Computed values

According to GGA-PBE, L12 AuCu3 has a volume of 13.7 Å³/atom. As measured, it has a volume of 13.08 Å³/atom (diffraction).

At the SevenNet-l3i5 (machine-learned potential) level, Ga5PAs3Sb (R3m) (on the lattice of In5PAs3Sb) shows a lowest optical phonon at the zone centre (negative if imaginary) of 37.67 cm⁻¹.

At the r²SCAN level, NbSiC2 (P3m1) (-2.4% uniaxial strain along [0001]) shows a volume of 12.1 Å³/atom.

At the GGA-PBEsol level, rhombohedral In2GeGa2Te5 (R3m, #160) ((0001) plane strained biaxially by -0.5%) (remark: doubtful) shows an energy relative to the unstrained cell of 0.362 meV/atom.

At the HSE06@PBE level, monoclinic ZrO2 (P21/c) (+1% uniaxial strain along [001]) shows a calculated smallest direct gap of 5.625 eV. When unstrained ZrO2 (monoclinic, P21/c) is measured, the smallest direct gap is 5.3 eV (electron energy loss spectroscopy).

According to GFN1-xTB (tight binding), tetragonal ordered Sn0.5Ge0.25Si0.25 (P-4m2, #115) ((001) plane strained biaxially by -1.5%) has a volume of 27.6 Å³/atom.

According to r²SCAN, rhombohedral Y2InHf2N5 (R-3m, #166) has a calculated band gap of 0.89 eV.

At the r2SCAN+rVV10 level, InAl3O6 (R-3) shows a calculated smallest direct gap of 4.536 eV.

According to GGA-PBEsol, cubic CuRh2Se4 (Fd-3m, #227) ((110) plane strained biaxially by +1%) (remark: doubtful: the average over energy may be far from the value at the Fermi level itself, and can even change the other way) has a density of states within about 0.4 eV of the Fermi level of 0.439 states/eV per atom.

At the PBE0@PBE level, monoclinic NaTlSb2Se4 (C2/m, #12) shows a calculated band gap of 1.10 eV.

According to mBJ, rhombohedral AgNO3 (R-3c, #167) has a hole mass (harmonic mean over directions) of 3.148 m_e.

According to LAK, rhombohedral CuMnS2 (R-3m, #166) (using the CuMnSe2 cell parameters) has a magnetic moment of 1.00 μB/atom.